Q: What does PET-OMAD-S (machine-learned potential) give for CdTe ((001) in-plane biaxial strain of +1.2%)?
A: The lowest optical phonon frequency at Γ (imaginary shown as negative) is 140.6 cm^-1.

Task: estimate the GGA-PBE result for rhombohedral GeSb2SeTe3 in R3m, rhombohedral (+1.6% (0001) biaxial strain, out-of-plane dimension fixed) (remark: doubtful).
Answer: N(E) within ~0.2 eV of EF 0.251 states/eV per atom

Task: estimate the HSEsol result for rhombohedral GaAl4PAs4 in R3m, rhombohedral ((0001) in-plane biaxial strain of +1%).
Answer: computed energy band gap 1.90 eV

Q: What does Stillinger-Weber (force field) give for orthorhombic Zn3HgS2Se2 in Pmm2, orthorhombic?
A: The lowest optical phonon frequency at Γ (imaginary shown as negative) is 66.24 cm^-1.

Q: What does PET-MAD-S 1.6 (machine-learned potential) give for trigonal HgZnSeTe in P3m1, trigonal?
A: The lowest optical phonon frequency at Γ (imaginary shown as negative) is 32.75 cm^-1.

Task: estimate the MACE-MPA-0 (machine-learned potential) result for tetragonal RuCo2Pd2Si10 in I4mm, tetragonal (12 GPa).
Answer: V/N 13.8 Å^3/atom

Q: What does GGA-PBE give for Mo2N in R-3m (-1.5% biaxial strain in the (0001) plane)?
A: The N(E) within ~0.2 eV of EF is 0.564 states/eV per atom, the average Fermi velocity is 4.030 10⁵ m/s, the E_strain is 9.180 meV/atom and the average in-plane stress (tensile positive) is -8.185 GPa.

Q: What does RPBE give for tetragonal ordered Ge0.5Si2.5N4 in I-4, tetragonal (+1.5% uniaxial deformation along [110])?
A: The computed energy band gap is 3.71 eV.

Task: estimate the GGA-PBEsol result for cubic Ru5Rh3 in Im-3m, cubic (remark: doubtful).
Answer: N(E) within ~0.2 eV of EF 1.897 states/eV per atom

In experiments on AlF3 (R-3c), the density is 3.2 g/cm³ and a = 4.925, c = 12.448 Å (VF3 type).
Q: What does r2SCAN meta-GGA give for α-AlF3 in R-3c, rhombohedral?
A: The density is 3.260 g/cc, the average nearest-neighbor distance is 1.801 Å, the lattice parameter a is 4.874 Å, the unit-cell edge length c is 12.48 Å and the average distance from the Al site to its 6 nearest neighbors is 1.801 Å.

Task: estimate the DFT-LDA result for hexagonal BP in P6_3/mmc, hexagonal.
Answer: lowest optical phonon frequency at Γ (imaginary shown as negative) 42.76 cm^-1

Q: What does r2SCAN meta-GGA give for δ-WN in P-6m2, hexagonal ((0001) in-plane biaxial strain of +2%)?
A: The average Fermi velocity is 7.057 10⁵ m/s.

When NdFeO3 (Pnma) at ambient pressure is measured, the density is 6.96 g/cm³ (single crystal, X-ray density, X-ray diffraction).
Q: What does GGA-PBEsol give for cubic NdFeO3 in Pm-3m, cubic (10 GPa) (remark: not the ground state)?
A: The lattice parameter a is 3.710 Å, the density is 8.066 g/cc, the average nearest-neighbor distance is 2.009 Å, the shortest Nd–neighbor distance in the first coordination shell is 2.623 Å, the first-shell Nd bond distance (max.) is 2.623 Å and the relative volume change is -4.485 %.

Task: estimate the GGA-PBE result for monoclinic ordered Mg0.5Zn0.5Se in Cm, monoclinic (ε = +2.4% along [001], all other strain components zero).
Answer: directionally averaged hole effective mass (harmonic mean) 0.370 mₑ, E_strain 3.616 meV/atom and longitudinal stress in uniaxial tension (+) or compression (−) 1.804 GPa

Q: What does PET-OMat-S (machine-learned potential) give for GeSi7 in P-43m (-2.25% biaxial strain in the (001) plane)?
A: The E_strain is 10.68 meV/atom and the average in-plane stress (tensile positive) is -3.776 GPa.

Task: estimate the GGA-PBEsol result for TiN (fixed ZrN cell).
Answer: average nearest-neighbor distance 2.277 Å and average distance from the Ti site to its 6 nearest neighbors 2.277 Å

As measured, BN (hexagonal (layered), P63/mmc) has a smallest direct gap of 6.42 eV (film, 300 K, photocurrent excitation spectroscopy).
Task: estimate the WC result for hexagonal BN ((0001) in-plane biaxial strain of -0.5%).
Answer: computed Eg (direct) 3.513 eV

Task: estimate the GGA-PBEsol result for tetragonal Au2MnGeS4 in I-42m, tetragonal.
Answer: density 6.446 g/cc, average nearest-neighbor distance 2.330 Å, lattice parameter a 5.467 Å, unit-cell edge length c 11.20 Å and average distance from the Mn site to its 4 nearest neighbors 2.377 Å

Q: What does r2SCAN meta-GGA give for tetragonal SrAl2SnO6 in P4/mmm, tetragonal?
A: The V/N is 10.2 Å^3/atom.

Q: What does GGA-PBEsol give for monoclinic Pt3PdGeSi3 in Pm, monoclinic ((010) in-plane biaxial strain of +1%)?
A: The V/N is 15.3 Å^3/atom.

Task: estimate the GFN1-xTB (tight binding) result for tetragonal Al3PAs2 in I-4m2, tetragonal (+2.4% uniaxial deformation along [001]).
Answer: V/N 21.7 Å^3/atom

Q: What does PET-OMAD-S (machine-learned potential) give for monoclinic InGa4ScN6 in Cm, monoclinic?
A: The arithmetic mean of the Voigt and Reuss shear moduli is 72.31 GPa, the E_Hill is 188.8 GPa, the Hill-averaged Poisson ratio is 0.305, the polycrystalline longitudinal sound velocity is 6.664 km/s, the aggregate shear-wave velocity VS is 3.528 km/s and the Debye temperature from elastic constants is 506.5 K.

Task: estimate the SevenNet-0+D3(BJ) (machine-learned potential) result for P-AuBr ((001) in-plane biaxial strain of +0.8%).
Answer: E_strain 0.360 meV/atom and average in-plane stress (tensile positive) 0.255 GPa

Q: What does MACE-MPA-0 (machine-learned potential) give for Pb2AlTaO6 in P4/mmm?
A: The K0 is 170 GPa.

Q: What does PBE0@PBE give for orthorhombic ordered Sn0.5Si0.5O2 in Cmmm, orthorhombic?
A: The computed energy band gap is 4.78 eV.

When KInSe2 (C2/c) is measured, the optical gap is 2.71 eV (at an unstated temperature, from a Tauc plot of absorption, on a film).
Q: What does HSE06@PBE give for KInSe2 in I-42d (+2% biaxial strain in the (001) plane)?
A: The computed Eg (direct) is 1.958 eV.

Task: estimate the MACE-MPA-0 (machine-learned potential) result for La2MnCoSi2 in P-4m2.
Answer: K0 42 GPa

Task: estimate the GGA-PBE result for orthorhombic GeZr2O6 in Immm, orthorhombic.
Answer: density 6.088 g/cc, average nearest-neighbor distance 2.140 Å, lattice parameter a 3.556 Å, b lattice parameter 5.043 Å, unit-cell edge length c 10.68 Å and average distance from the Ge site to its 8 nearest neighbors 2.129 Å

Q: What does GGA-PBEsol give for hexagonal Fe2AsI in P-6m2, hexagonal (fixed Fe2AsBr cell)?
A: The average nearest-neighbor distance is 2.411 Å and the average distance from the I site to its 6 nearest neighbors is 2.741 Å.

Q: What does r2SCAN meta-GGA give for B3AlN2P2 in P3m1?
A: The heat of formation is -0.55 eV atom⁻¹.

Task: estimate the rVV10 result for hexagonal Zn4As2Se in P-6m2, hexagonal (remark: doubtful: it includes the strain energy of another functional's geometry).
Answer: heat of formation -0.17 eV atom⁻¹

Experimentally, HgGa2S4 (I-4) has a band gap of 3.0 eV (extrapolated to 0 K, by photoluminescence excitation, on a single crystal).
Task: estimate the HSE06@PBE result for defect chalcopyrite HgGa2S4 (+2% uniaxial deformation along [001]).
Answer: computed energy band gap 2.67 eV